Formula; Space group; Case; Method; Volume [Å³/atom]; measured
Ba3ZrTi2O9; P4mm; +2.4% uniaxial strain along [100]; PET-OMat-S (machine-learned potential); 14.1; -
tetragonal PbBiInTe₄; I4̄m2, No. 119; -; MACE-MPA-0 (machine-learned potential); 36.2; -
α-CsPbI3; Pm-3m; -; LDA; 46.6; CsPbI3 (Pnma): volume 44.51 Å³/atom (295 K, diffraction)
orthorhombic InGaAsSb; Pmm2, No. 25; -; PBEsol; 28.3; -
δ-titanium nitride; -; -; PBE; 9.6; volume 9.51 Å³/atom (diffraction)
monoclinic GeSi₅; P2/m, No. 10; at 3 GPa; GFN1-xTB (tight binding); 21.6; -
orthorhombic Na₄AgF₃Br₂; Immm, No. 71; -1% [010] uniaxial strain; PET-MAD-S 1.6+D3(BJ) (machine-learned potential); 17.7; -
tetragonal Pt₂NCl; P4₂, No. 77; biaxially strained by +1% in the (001) plane; PBE; 21.3; -
hcp copper; -; -; PBEsol; 11.5; Cu (Fm-3m): volume 11.50 Å³/atom (diffraction)
orthorhombic CaLuCrO₄; Cmcm, No. 63; -; PBE+U; 12.1; -
tetragonal dihafnium nitride; P4₂/mnm, No. 136; biaxially strained by -2.4% in the (110) plane; PBEsol; 14.5; -
monoclinic SnP₂; P2₁/m, No. 11; -; PBE+D3(BJ); 21.2; -